Relaxed structures from a DFT study of S on O's site in PbZrO3 (Pbam)

They can include metastable forms and reference structures, such as a clean host or a free molecule. Learned potentials proposed many of the starting structures, and made any amorphous part.

A periodic cell (O47Pb16SZr16), relaxed in HSE06:
80
Lattice="-5.9157 0 8.2202 5.9157 0 8.2202 0 11.8259 0" pbc="T T T"
O -0.322 9.111 1.848
O 0.333 2.702 1.853
S -0.001 5.908 2.24
O -0.002 11.821 2.411
Pb -1.808 4.457 4.016
Pb 1.809 7.357 4.015
Pb 1.158 1.391 4.095
O -1.298 1.78 4.108
O 1.774 3.973 4.12
O -1.771 7.849 4.121
O 1.302 10.041 4.108
Pb -1.155 10.432 4.102
O -2.972 5.924 5.812
O 2.978 5.896 5.81
O 0.002 11.824 5.802
O 0.004 5.913 5.998
Zr 4.365 1.474 6.148
Zr 1.452 4.429 6.13
Zr -1.447 7.392 6.131
Zr -4.362 10.349 6.149
O -2.949 11.822 6.054
O 2.957 11.822 6.053
Zr -1.527 1.46 6.159
Zr 1.531 10.363 6.159
O 0.173 2.844 6.407
O -2.776 3.064 6.391
O 3.145 3.079 6.412
O -3.148 8.738 6.413
O 2.776 8.756 6.395
O -0.174 8.982 6.406
Pb -4.713 1.441 8.138
Pb -1.644 4.402 8.079
Pb 1.648 7.423 8.085
Pb 4.716 10.38 8.142
O -1.122 1.111 8.21
O 4.747 1.176 8.22
Pb 1.223 1.553 8.178
Pb 4.179 4.473 8.236
O -4.026 4.733 8.224
O 1.78 4.743 8.211
O -1.777 7.08 8.211
O 4.028 7.087 8.224
Pb -4.175 7.354 8.239
Pb -1.218 10.268 8.181
O -4.743 10.649 8.22
O 1.125 10.713 8.209
O -2.575 3.046 9.911
O 2.589 8.785 9.907
O 0.28 2.764 10.067
O 3.252 3.188 10.124
O -3.245 8.639 10.121
O -0.269 9.052 10.062
Zr -1.479 1.379 10.268
Zr 4.408 1.479 10.273
Zr -4.19 4.178 10.268
Zr 1.421 4.464 10.272
Zr -1.417 7.36 10.274
Zr 4.195 7.644 10.27
Zr -4.406 10.342 10.275
Zr 1.481 10.443 10.269
O 2.961 0.027 10.379
O -0.003 5.907 10.354
O -2.965 11.802 10.378
O -2.851 5.835 10.711
O 2.848 5.993 10.709
O -0.001 11.823 10.689
O -1.324 1.818 12.324
O 1.546 4.127 12.344
O -1.543 7.697 12.345
O 1.327 10.004 12.325
Pb 1.122 1.554 12.358
Pb -1.7 4.506 12.44
Pb 1.705 7.318 12.447
Pb -1.119 10.272 12.368
O 0.003 11.824 14.073
O 0.003 5.913 14.35
Zr 1.446 4.429 14.409
Zr -1.445 7.393 14.409
O 0.191 2.818 14.591
O -0.192 9.007 14.591

A periodic cell (O47Pb16SZr16, charge -1, atomic moments summing to 0.6 μB), relaxed in HSE06 with forces of up to 0.20 eV/Å left:
80
Lattice="-5.9157 0 8.2202 5.9157 0 8.2202 0 11.8259 0" pbc="T T T"
O -0.351 9.129 1.815
O 0.317 2.729 1.853
S 0.025 5.979 2.085
O -0.013 11.822 2.416
Pb -1.799 4.465 3.983
Pb 1.702 7.369 3.982
Pb 1.135 1.423 4.11
O -1.296 1.8 4.108
O 1.729 3.998 4.104
O -1.293 7.772 4.14
O 1.262 9.999 4.116
Pb -1.151 10.407 4.074
O -2.969 5.949 5.78
O 2.945 5.912 5.818
O -0.048 11.782 5.775
O -2.997 0.044 6.041
O 2.917 0.03 6.035
Zr 1.451 4.415 6.148
O -0.007 5.86 6.08
Zr -1.423 7.379 6.12
Zr -1.533 1.462 6.155
Zr 4.369 1.472 6.159
O -3.101 8.767 6.205
Zr -4.372 10.368 6.166
Zr 1.515 10.374 6.158
O 3.203 3.12 6.306
O 0.215 2.786 6.362
O -2.742 3.093 6.377
O 2.799 8.792 6.401
O -0.119 8.952 6.529
Pb 1.657 7.448 8.039
Pb -4.722 1.462 8.149
Pb -1.636 4.417 8.088
O -1.13 1.139 8.202
O 4.735 1.222 8.214
Pb 1.217 1.555 8.214
O 1.762 4.643 8.206
O -3.989 4.754 8.201
O -1.813 7.092 8.222
O 4.017 7.062 8.21
Pb -4.203 7.329 8.244
Pb -1.193 10.248 8.21
Pb 4.658 10.285 8.18
O -4.676 10.643 8.213
O 1.101 10.796 8.2
Pb 4.221 4.579 8.257
O 2.737 8.967 9.626
O -2.631 3.02 9.89
O -0.204 9.005 10.024
O 0.255 2.755 10.094
O -3.26 8.632 10.144
O 3.219 3.153 10.185
Zr -1.501 1.376 10.269
Zr 4.395 1.495 10.264
Zr -4.2 4.206 10.273
Zr 1.415 4.46 10.263
O 0.007 5.913 10.336
Zr -1.425 7.34 10.287
Zr -4.431 10.33 10.259
Zr 1.484 10.441 10.259
O 2.936 0.049 10.385
Zr 4.091 7.64 10.364
O -2.987 11.798 10.404
O 2.912 5.916 10.61
O -0.042 11.789 10.621
O -2.845 5.822 10.691
O -1.321 1.788 12.315
O 1.572 4.109 12.342
O -1.533 7.704 12.345
O 1.261 10.034 12.311
Pb 1.127 1.601 12.359
Pb 1.659 7.492 12.436
Pb -1.137 10.322 12.376
Pb -1.719 4.486 12.516
O -0.03 11.798 14.066
Zr 1.464 4.455 14.391
Zr -1.437 7.386 14.398
O 0.26 2.774 14.542
O -0.116 5.774 14.472
O -0.177 8.987 14.634

A periodic cell (O47Pb16SZr16, charge -2), relaxed in HSE06:
80
Lattice="-5.9157 0 8.2202 5.9157 0 8.2202 0 11.8259 0" pbc="T T T"
O -0.382 9.159 1.826
O 0.294 2.753 1.856
S 0.028 6.019 2.065
Zr 1.475 10.344 2.058
O 0.001 0.017 2.408
Pb -1.801 4.497 3.959
Pb 1.68 7.404 4.002
Pb 1.112 1.397 4.116
O -1.285 1.815 4.122
O 1.708 4.008 4.106
O -1.231 7.738 4.141
O 1.249 9.983 4.126
Pb -1.247 10.272 4.073
O -2.914 5.91 5.833
O 2.948 5.908 5.812
O -0.022 11.805 5.816
O -3.011 0.054 6.033
O 2.919 0.034 6.051
O 0.01 5.857 6.104
Zr -1.429 7.364 6.109
O -3.059 8.816 6.108
Zr -1.531 1.448 6.158
Zr 4.369 1.479 6.175
Zr 1.448 4.401 6.159
Zr -4.387 10.382 6.212
Zr 1.503 10.374 6.164
O 3.213 3.136 6.267
O 2.807 8.783 6.344
O 0.208 2.788 6.383
O -2.754 3.073 6.398
O -0.092 8.934 6.549
Pb 1.659 7.438 7.959
Pb -4.743 1.491 8.144
Pb -1.656 4.402 8.078
O -1.142 1.135 8.209
O 4.697 1.293 8.231
Pb 1.207 1.492 8.235
O 1.779 4.61 8.213
Pb 4.249 4.603 8.247
O -4.005 4.754 8.205
O 4.028 7.018 8.166
O -1.82 7.133 8.227
Pb 4.606 10.312 8.167
O -4.619 10.626 8.241
O 1.112 10.791 8.212
Pb -4.212 7.324 8.272
Pb -1.138 10.236 8.257
O 2.812 9.02 9.31
O -2.656 2.987 9.902
O -0.134 8.946 10.049
O 0.255 2.748 10.113
O 3.211 3.148 10.225
O -3.278 8.623 10.156
Zr -1.481 1.357 10.275
Zr 4.387 1.486 10.285
Zr -4.207 4.206 10.282
Zr 1.417 4.46 10.261
O -0.02 5.875 10.309
Zr -1.428 7.316 10.29
Zr 4.04 7.692 10.311
Zr 1.558 10.322 10.302
O 2.956 0.002 10.419
O -2.966 11.776 10.445
O 2.907 5.947 10.601
O -0.019 11.744 10.571
O -2.845 5.811 10.678
O -1.302 1.741 12.323
O 1.589 4.095 12.341
O -1.547 7.724 12.332
Pb 1.134 1.582 12.363
Pb 1.675 7.71 12.352
O 1.128 10.116 12.379
Pb -1.174 10.378 12.366
Pb -1.733 4.48 12.537
O -0.031 0.005 14.156
Zr 1.475 4.479 14.37
Zr -1.409 7.391 14.371
O 0.267 2.785 14.54
O -0.138 5.739 14.468
O -0.187 8.991 14.705

A periodic cell (O47Pb16SZr16, charge +1, atomic moments summing to 0.8 μB), relaxed in HSE06:
80
Lattice="-5.9157 0 8.2202 5.9157 0 8.2202 0 11.8259 0" pbc="T T T"
O -0.244 9.018 1.836
O 0.365 2.672 1.85
O -0.051 11.797 2.435
S -0.175 5.718 2.624
Pb 1.199 1.408 4.09
O -1.315 1.907 4.107
O 1.841 3.932 4.123
Pb -1.96 4.304 4.088
Pb 1.839 7.394 4.098
O -1.82 7.882 4.127
O 1.325 10.048 4.115
Pb -1.172 10.425 4.133
O -0.012 0.008 5.777
O -2.933 5.876 5.764
O 2.971 5.913 5.807
O 0.013 5.911 6.037
O -2.938 11.822 6.024
O 2.952 0.006 6.053
Zr 4.375 1.473 6.145
Zr 1.46 4.427 6.117
Zr -1.438 7.383 6.116
Zr -4.364 10.361 6.146
Zr -1.507 1.455 6.176
Zr 1.531 10.372 6.165
O -2.736 3.106 6.339
O 0.193 2.843 6.402
O 3.175 3.095 6.433
O 2.769 8.747 6.402
O -0.182 8.983 6.397
O -3.179 8.713 6.461
Pb -4.701 1.434 8.141
Pb -1.616 4.44 8.065
Pb 1.666 7.429 8.107
Pb 4.729 10.361 8.147
O -1.132 1.135 8.207
O 4.758 1.19 8.22
Pb 1.239 1.558 8.188
Pb 4.178 4.433 8.24
O -4.094 4.717 8.228
O 1.781 4.723 8.202
O -1.791 7.063 8.197
O 4.099 7.07 8.234
Pb -1.212 10.25 8.21
O -4.745 10.673 8.222
O 1.124 10.724 8.208
Pb -4.151 7.452 8.252
O -2.554 3.091 9.939
O 2.666 8.843 9.886
O -0.219 9.001 10.04
O 0.292 2.753 10.077
O 3.256 3.199 10.125
O -3.183 8.717 10.067
Zr 1.407 4.481 10.235
Zr -1.478 1.395 10.267
Zr 4.419 1.476 10.264
Zr -4.186 4.184 10.251
O -0.092 5.841 10.346
Zr -1.438 7.365 10.271
Zr 4.202 7.635 10.265
Zr -4.404 10.358 10.29
Zr 1.487 10.448 10.27
O -3.002 0.029 10.382
O 2.932 0.069 10.401
O 2.766 6.053 10.641
O -2.973 5.903 10.665
O -0.032 11.798 10.679
Pb 1.14 1.532 12.337
O -1.334 1.825 12.324
O 1.639 4.096 12.327
O -1.584 7.703 12.338
O 1.336 10.005 12.325
Pb -1.709 4.476 12.416
Pb 1.705 7.331 12.428
Pb -1.128 10.287 12.376
O -0.003 11.814 14.072
O 0.019 5.918 14.297
Zr 1.424 4.437 14.437
Zr -1.428 7.386 14.413
O 0.205 2.819 14.559
O -0.194 9.011 14.593

A periodic cell (O47Pb16SZr16, charge +6), relaxed in DD-RSH-CAM:
80
Lattice="-5.9157 0 8.2202 5.9157 0 8.2202 0 11.8259 0" pbc="T T T"
O 0.093 2.772 1.975
O -0.276 9.067 2.074
Zr 1.416 10.471 2.081
S 1.57 7.217 2.351
O 0.034 11.822 2.515
Pb -1.309 10.405 3.966
O -1.4 1.76 4.126
Pb -1.873 4.244 4.073
O 1.6 4.322 4.052
O -1.707 7.476 4.081
O 1.623 10.029 4.125
Pb 1.058 1.482 4.252
Pb 1.837 7.878 4.764
O -0.06 11.775 5.766
O 2.595 6.244 6.026
O 2.852 0.161 6.106
Zr 1.383 4.437 6.089
Zr -1.4 7.373 6.13
O 0.206 8.647 6.059
Zr -4.376 10.392 6.124
O -3.094 0.127 6.161
Zr -1.569 1.461 6.174
Zr 4.389 1.462 6.173
O 3.221 3.195 6.176
O -0.234 5.699 6.222
O -3.085 5.944 6.154
O -3.043 8.777 6.243
Zr 1.514 10.542 6.24
O 0.2 2.775 6.325
O -2.716 3.156 6.298
O 2.896 8.884 6.366
Pb -4.218 7.337 7.655
Pb -1.661 4.543 7.876
Pb -4.693 1.393 8.038
Pb 4.74 10.382 7.989
Pb 1.745 7.303 8.113
O -1.134 1.147 8.218
O 4.763 1.172 8.219
Pb 1.217 1.701 8.24
O 1.732 4.539 8.185
O 4.205 7.11 8.21
O -1.716 7.284 8.245
O -4.76 10.613 8.237
O 1.098 10.611 8.229
O -4.357 4.527 8.254
Pb -1.282 10.466 8.342
Pb 4.07 4.408 8.383
O 0.207 2.775 10.115
O 3.073 2.968 10.113
O -3.549 8.431 10.138
O -2.752 2.966 10.22
Zr -4.351 4.017 10.217
Zr 4.255 7.568 10.232
O 2.649 8.658 10.155
O -0.314 9.064 10.201
O -2.782 11.599 10.247
Zr -1.463 1.386 10.258
Zr 4.36 1.428 10.256
Zr 1.413 4.443 10.278
O 3.122 5.733 10.343
Zr -1.283 7.368 10.253
Zr 1.504 10.422 10.27
O 0.023 5.93 10.352
O -3.328 6.118 10.416
O 3.094 11.64 10.404
O 0.024 11.801 10.61
Pb 1.184 1.604 12.278
O -1.256 1.768 12.338
O 1.657 4.131 12.327
O -1.827 7.655 12.303
O 1.393 10.034 12.329
Pb -1.212 10.333 12.274
Pb 1.794 7.569 12.365
Pb -1.758 4.145 12.45
O -0.159 11.618 14.223
O -0.159 5.722 14.257
Zr 1.369 4.362 14.417
Zr -1.368 7.309 14.381
O 0.304 2.615 14.46
O 0.031 8.727 14.544

A periodic cell (O47Pb16SZr16, charge +5, atomic moments summing to 0.8 μB), relaxed in DD-RSH-CAM with forces of up to 0.14 eV/Å left:
80
Lattice="-5.9157 0 8.2202 5.9157 0 8.2202 0 11.8259 0" pbc="T T T"
O 0.104 2.792 1.948
O -0.222 9.037 1.87
Zr 1.395 10.479 2.093
O 0.005 0.011 2.441
Pb -1.847 4.301 4.023
O -1.392 1.774 4.135
O 1.658 4.332 4.059
O -1.63 7.49 4.103
O 1.312 10.061 4.128
Pb -1.137 10.363 4.23
Pb 1.07 1.457 4.288
Pb 1.473 7.612 4.793
O -0.05 11.814 5.799
O -3 0.011 6.102
O 2.825 0.144 6.057
Zr 1.414 4.419 6.123
O 2.816 6.068 6.127
Zr -4.406 10.415 6.137
Zr 4.355 1.423 6.171
Zr -1.588 1.461 6.182
O 3.187 3.166 6.194
O -2.985 5.9 6.222
O -0.014 5.902 6.152
Zr -1.461 7.367 6.217
O -3.166 8.708 6.172
O -0.093 8.906 6.222
Zr 1.544 10.457 6.215
O 0.184 2.791 6.304
O 2.809 8.833 6.271
O -2.776 3.123 6.364
Pb -4.45 7.281 7.52
Pb -1.795 4.52 7.939
Pb -4.812 1.392 8.06
Pb 4.752 10.154 8.101
O -1.135 1.172 8.217
O 4.714 1.208 8.215
Pb 1.182 1.628 8.229
O 1.751 4.546 8.206
Pb 1.81 7.169 8.159
O 4.226 7.293 8.226
Pb -1.203 10.258 8.224
O -4.78 10.645 8.212
O 1.111 10.632 8.232
O -4.294 4.554 8.274
O -1.631 7.297 8.273
Pb 4.103 4.381 8.353
O 0.218 2.772 10.141
O 3.127 3.013 10.11
Zr -1.507 1.345 10.247
O -2.734 2.983 10.161
Zr -4.336 4.021 10.238
O -3.407 8.478 10.189
O 2.652 8.682 10.243
O -0.3 9.079 10.177
Zr 4.35 1.403 10.284
Zr 1.45 4.366 10.281
O 3.252 5.734 10.322
O 0.19 5.951 10.31
O -3.227 6.116 10.345
S -4.242 7.228 10.279
Zr -1.186 7.328 10.27
Zr 4.268 7.581 10.275
Zr 1.505 10.441 10.264
O -2.849 11.628 10.325
O 2.924 11.806 10.424
O 0.004 11.813 10.665
Pb 1.123 1.488 12.276
O -1.362 1.773 12.316
O 1.73 4.169 12.337
O -1.595 7.525 12.274
Pb 1.779 7.633 12.342
O 1.263 10.027 12.327
Pb -1.178 10.288 12.253
Pb -1.765 4.11 12.5
O -0.042 11.809 14.111
Zr -1.463 7.335 14.286
Zr 1.391 4.345 14.383
O 0.044 5.929 14.354
O 0.152 2.782 14.464
O -0.093 8.88 14.594

A periodic cell (O47Pb16SZr16, charge +4), relaxed in DD-RSH-CAM with forces of up to 0.11 eV/Å left:
80
Lattice="-5.9157 0 8.2202 5.9157 0 8.2202 0 11.8259 0" pbc="T T T"
O -0.273 9.092 1.8
O 0.141 2.767 1.952
O -0.006 11.809 2.464
S 1.33 6.729 2.615
Pb 1.079 1.398 4.045
Pb -1.129 10.357 4.008
O -1.398 1.767 4.123
O 1.728 4.113 4.074
Pb -1.841 4.426 4.082
O -1.187 7.49 4.06
O 1.226 9.863 4.092
Pb 1.239 7.659 4.91
O 3.005 5.899 5.844
O 0.001 11.813 5.787
O 2.958 11.816 5.949
O -2.755 5.707 6.04
O -3.03 0.015 6.115
Zr -1.574 1.434 6.141
Zr 1.449 4.401 6.123
O 0.235 6.092 6.052
Zr 4.383 7.33 6.149
O 2.75 8.68 6.071
Zr -4.39 10.355 6.11
Zr 4.352 1.439 6.191
O 3.173 3.13 6.231
Zr -1.632 7.401 6.157
Zr 1.499 10.488 6.224
O -3.161 8.696 6.267
O -0.023 8.841 6.252
O -2.874 2.985 6.434
O 0.04 2.96 6.396
Pb -4.753 7.39 7.87
Pb -1.717 4.387 7.953
Pb -4.722 1.291 8.114
O -1.166 1.174 8.209
O 4.735 1.178 8.211
Pb 1.143 1.673 8.245
O 1.722 4.549 8.207
O -1.346 7.111 8.201
O 4.596 7.109 8.243
Pb 4.738 10.267 8.183
O 1.257 10.63 8.206
O -4.778 10.658 8.208
O -4.348 4.707 8.262
Pb 4.058 4.441 8.386
Pb 1.095 7.3 8.392
Pb -1.228 10.426 8.427
O -0.027 8.876 9.938
O -2.69 3.121 10.031
O 0.205 2.771 10.105
O 3.077 2.996 10.063
O -2.837 9.022 10.05
Zr -4.364 4.102 10.232
Zr -1.483 7.536 10.242
O 2.715 8.708 10.183
O -3.069 0.051 10.325
Zr -1.555 1.409 10.265
Zr 4.332 1.427 10.281
Zr 1.418 4.393 10.286
O 0.217 6.077 10.329
Zr 4.234 7.545 10.266
Zr -4.398 10.291 10.265
Zr 1.522 10.407 10.285
O 3.248 5.711 10.37
O 2.945 11.796 10.431
O -3.163 6.103 10.51
O -0.18 11.627 10.454
O -1.357 1.751 12.299
O 1.702 4.16 12.332
Pb 1.158 7.41 12.283
O -1.182 7.669 12.302
O 1.19 10.033 12.323
Pb 1.109 1.589 12.436
Pb -1.225 10.424 12.383
Pb -1.821 4.221 12.523
O -0.035 11.811 14.078
O 0.21 6.081 14.281
O 0.175 2.787 14.381
Zr 1.422 4.385 14.432
O -0.108 8.906 14.687

A periodic cell (O47Pb16SZr16, charge +3, atomic moments summing to 0.8 μB), relaxed in DD-RSH-CAM with forces of up to 0.16 eV/Å left:
80
Lattice="-5.9157 0 8.2202 5.9157 0 8.2202 0 11.8259 0" pbc="T T T"
O -0.272 9.097 1.848
O 0.119 2.759 1.929
S 1.258 6.608 2.276
O -0.028 11.82 2.445
Pb -1.11 10.375 4.011
Pb 1.098 1.339 4.111
O -1.395 1.764 4.115
O 1.71 4.14 4.083
Pb -1.858 4.375 4.106
O -1.25 7.482 4.067
O 1.245 10.036 4.114
Pb 1.306 7.589 4.792
O -0.024 11.805 5.803
O 2.985 5.909 5.944
O 2.944 0.019 5.978
O -3.024 0.038 6.12
Zr -1.552 1.45 6.144
Zr 1.413 4.394 6.138
O -2.862 5.835 6.123
O 0.073 5.931 6.102
Zr -1.582 7.396 6.126
Zr -4.369 10.372 6.101
Zr 4.354 1.448 6.193
O 3.187 3.133 6.232
Zr 4.349 7.366 6.204
O 2.901 8.839 6.186
Zr 1.539 10.441 6.221
O -2.757 3.12 6.277
O 0.001 8.842 6.333
O 0.164 2.808 6.358
O -3.051 8.811 6.356
Pb -4.641 7.426 7.749
Pb -1.775 4.486 7.968
Pb -4.749 1.296 8.133
O -1.176 1.174 8.215
O 4.746 1.177 8.213
Pb 1.14 1.63 8.243
O -4.216 4.54 8.235
O 1.718 4.549 8.214
O -1.348 7.119 8.226
Pb 4.752 10.248 8.196
Pb -1.225 10.314 8.241
O -4.773 10.666 8.212
O 1.163 10.655 8.214
O 4.591 7.124 8.259
Pb 4.05 4.489 8.379
Pb 1.064 7.293 8.355
O -0.081 8.907 9.929
O 0.218 2.774 10.143
O 3.087 3.021 10.105
O -2.655 3.113 10.101
O 2.683 8.712 10.146
O -2.942 8.903 10.103
Zr -4.364 4.049 10.239
O -3.056 0.031 10.344
Zr -1.554 1.391 10.254
Zr 4.326 1.427 10.285
Zr 1.417 4.397 10.281
O 3.248 5.724 10.34
O 0.204 6.085 10.343
Zr -1.498 7.531 10.266
Zr 4.206 7.56 10.267
Zr -4.392 10.296 10.276
Zr 1.489 10.409 10.282
O -3.166 6.08 10.432
O 2.919 11.803 10.404
O -0.125 11.707 10.568
O -1.37 1.759 12.315
O 1.69 4.313 12.327
Pb 1.131 7.337 12.293
O -1.193 7.652 12.328
O 1.204 10.026 12.326
Pb 1.064 1.547 12.361
Pb -1.225 10.412 12.4
Pb -1.836 4.193 12.529
O -0.033 11.806 14.063
O 0.193 6.071 14.308
O 0.189 2.775 14.39
Zr 1.413 4.382 14.412
O -0.042 8.893 14.682

A periodic cell (O47Pb16SZr16, charge +1, atomic moments summing to 0.8 μB), relaxed in DD-RSH-CAM:
80
Lattice="-5.9157 0 8.2202 5.9157 0 8.2202 0 11.8259 0" pbc="T T T"
O 0.295 2.769 1.886
O -0.341 9.096 1.875
O 0.006 0.003 2.416
S 0.118 6.044 2.617
Pb 1.996 7.462 4.016
Pb 1.136 1.415 4.116
O -1.33 1.766 4.11
O 1.842 3.954 4.125
Pb -1.875 4.364 4.086
O -1.852 7.867 4.125
O 1.312 10.026 4.1
Pb -1.15 10.399 4.094
O -2.978 5.917 5.847
O 2.941 5.928 5.776
O -0.002 11.82 5.8
O 2.935 0.004 6.072
Zr 4.369 1.444 6.146
Zr 1.439 4.438 6.114
O -0.007 5.91 6.068
Zr -1.449 7.389 6.116
Zr -4.372 10.367 6.146
O -2.954 11.822 6.102
Zr -1.53 1.441 6.16
Zr 1.517 10.372 6.155
O 2.721 8.694 6.31
O 0.216 2.811 6.363
O -2.735 3.112 6.35
O 3.233 3.141 6.417
O -3.225 8.691 6.401
O -0.221 9.01 6.373
Pb 1.659 7.407 8.043
Pb -4.734 1.458 8.135
Pb -1.672 4.396 8.06
Pb 4.727 10.367 8.144
O -1.12 1.18 8.208
O 4.78 1.188 8.218
Pb 1.192 1.574 8.207
Pb 4.13 4.374 8.246
O -4.093 4.71 8.231
O 1.787 4.713 8.192
O -1.773 7.117 8.202
O 4.091 7.116 8.215
Pb -4.143 7.398 8.248
Pb -1.194 10.247 8.202
O -4.786 10.633 8.216
O 1.122 10.643 8.201
O 2.56 8.733 9.943
O -2.58 3.075 9.959
O 0.273 2.772 10.101
O 3.224 3.136 10.094
O -3.228 8.67 10.136
O -0.265 9.054 10.093
Zr -1.38 7.335 10.236
Zr -1.496 1.38 10.263
Zr 4.402 1.455 10.277
Zr -4.19 4.186 10.259
Zr 1.43 4.47 10.269
O 0.03 5.917 10.331
Zr 4.174 7.633 10.251
Zr -4.413 10.364 10.266
Zr 1.492 10.435 10.261
O -2.987 11.821 10.345
O 2.986 11.82 10.34
O 2.936 5.924 10.63
O 0 11.824 10.63
O -2.847 5.874 10.655
Pb 1.096 1.575 12.332
O -1.339 1.777 12.326
O 1.608 4.136 12.339
O -1.628 7.697 12.329
O 1.34 10.046 12.323
Pb -1.096 10.27 12.333
Pb -1.732 4.442 12.447
Pb 1.744 7.364 12.475
O -0.006 11.823 14.08
O -0.007 5.909 14.312
Zr 1.424 4.436 14.411
Zr -1.419 7.38 14.423
O -0.23 9.03 14.548
O 0.225 2.785 14.558

A periodic cell (O47Pb16SZr16), relaxed in DD-RSH-CAM with forces of up to 0.12 eV/Å left:
80
Lattice="-5.9157 0 8.2202 5.9157 0 8.2202 0 11.8259 0" pbc="T T T"
O 0.334 2.729 1.877
O -0.324 9.087 1.875
S 0 5.909 2.232
O 0 11.824 2.41
Pb -1.819 4.425 3.989
Pb 1.822 7.386 3.988
Pb 1.137 1.41 4.108
O -1.279 1.771 4.102
O 1.819 3.974 4.122
O -1.813 7.846 4.123
O 1.286 10.054 4.103
Pb -1.134 10.408 4.113
O -2.976 5.93 5.837
O 2.981 5.893 5.834
O 0.001 11.824 5.811
O 0.004 5.912 6.037
O 2.949 0 6.088
Zr 1.449 4.432 6.132
Zr -1.444 7.386 6.133
O -2.943 11.822 6.085
Zr -1.526 1.458 6.152
Zr 4.366 1.464 6.156
Zr -4.362 10.36 6.155
Zr 1.531 10.363 6.153
O 0.22 2.805 6.377
O -2.746 3.091 6.356
O 3.192 3.113 6.389
O -3.192 8.707 6.387
O 2.748 8.727 6.361
O -0.218 9.018 6.376
Pb -4.73 1.458 8.132
Pb -1.658 4.388 8.058
Pb 1.661 7.435 8.065
Pb 4.733 10.36 8.135
O -1.12 1.181 8.209
O 4.777 1.183 8.223
Pb 1.19 1.576 8.198
O -3.998 4.714 8.218
O 1.771 4.714 8.213
O -1.769 7.111 8.213
O 4.001 7.11 8.219
Pb -1.188 10.244 8.197
O -4.774 10.64 8.221
O 1.122 10.644 8.208
Pb 4.154 4.461 8.252
Pb -4.149 7.362 8.252
O -2.56 3.076 9.946
O 2.568 8.753 9.949
O 0.269 2.769 10.101
O 3.239 3.154 10.131
O -3.233 8.671 10.13
O -0.263 9.054 10.094
O -2.988 0 10.348
Zr -1.493 1.384 10.267
Zr 4.409 1.46 10.272
Zr -4.185 4.185 10.268
Zr 1.404 4.47 10.277
Zr -1.401 7.356 10.278
Zr 4.187 7.636 10.271
Zr -4.407 10.359 10.272
Zr 1.493 10.438 10.268
O 2.986 0 10.35
O 0.001 5.912 10.351
O 0.001 0 10.637
O -2.856 5.878 10.686
O 2.857 5.947 10.684
O -1.323 1.769 12.33
O 1.576 4.137 12.346
O -1.57 7.688 12.346
O 1.323 10.054 12.33
Pb 1.095 1.573 12.354
Pb -1.093 10.252 12.365
Pb -1.733 4.483 12.462
Pb 1.737 7.339 12.469
O 0.002 -0.001 14.078
O 0.002 5.913 14.347
Zr 1.449 4.436 14.402
Zr -1.448 7.385 14.402
O 0.221 2.794 14.571
O -0.22 9.03 14.571

A periodic cell (O47Pb16SZr16, charge -1, atomic moments summing to 0.6 μB), relaxed in DD-RSH-CAM with forces of up to 0.12 eV/Å left:
80
Lattice="-5.9157 0 8.2202 5.9157 0 8.2202 0 11.8259 0" pbc="T T T"
O 0.285 2.752 1.854
O -0.373 9.122 1.857
S 0.031 5.997 2.041
O -0.003 -0.001 2.417
Pb 1.75 7.365 3.929
Pb -1.835 4.433 3.953
Pb 1.113 1.437 4.109
O -1.263 1.771 4.104
O 1.7 4.126 4.102
O -1.367 7.707 4.146
O 1.253 10.036 4.114
Pb -1.11 10.396 4.051
O -0.012 11.812 5.778
O -2.966 5.927 5.855
O 2.955 5.912 5.893
O -2.968 0.012 6.048
O 2.954 0.011 6.01
O -0.003 5.871 6.112
Zr -1.413 7.354 6.128
Zr -1.529 1.443 6.151
Zr 4.374 1.467 6.154
O 3.207 3.125 6.225
Zr 1.433 4.425 6.156
O -3.152 8.723 6.195
Zr -4.369 10.388 6.172
Zr 1.529 10.395 6.156
O 0.221 2.771 6.347
O -2.723 3.095 6.346
O 2.822 8.831 6.403
O -0.111 8.934 6.515
Pb 1.704 7.481 7.997
Pb -1.674 4.376 8.076
O -1.124 1.179 8.201
O 4.749 1.204 8.208
Pb -4.756 1.473 8.159
Pb 1.189 1.601 8.218
O 1.741 4.547 8.206
O -3.987 4.714 8.205
O -1.782 7.124 8.232
O 4.046 7.112 8.183
Pb -1.158 10.206 8.206
Pb 4.664 10.26 8.193
O -4.698 10.626 8.213
O 1.112 10.79 8.199
Pb 4.195 4.663 8.284
Pb -4.151 7.319 8.266
O 2.671 8.902 9.695
O -2.674 2.983 9.939
O -0.232 9.041 10.047
O 0.244 2.762 10.095
O -3.264 8.656 10.14
O 3.205 3.133 10.221
Zr -1.502 1.37 10.267
Zr 4.389 1.492 10.261
Zr -4.21 4.206 10.275
Zr 1.402 4.468 10.26
O 0.012 5.917 10.349
Zr -1.406 7.327 10.285
Zr -4.418 10.351 10.257
Zr 1.484 10.458 10.253
O 2.976 0.011 10.384
Zr 4.076 7.628 10.378
O -2.987 11.804 10.39
O 2.952 5.881 10.491
O -2.865 5.871 10.634
O -0.013 11.818 10.618
O -1.278 1.773 12.315
O 1.601 4.152 12.338
O -1.603 7.685 12.343
O 1.257 10.04 12.314
Pb 1.106 1.598 12.352
Pb -1.117 10.294 12.399
Pb 1.647 7.553 12.541
Pb -1.764 4.447 12.564
O 0.002 11.815 14.058
Zr 1.464 4.449 14.392
Zr -1.406 7.38 14.38
O 0.268 2.759 14.535
O -0.128 5.737 14.471
O -0.215 9.042 14.595
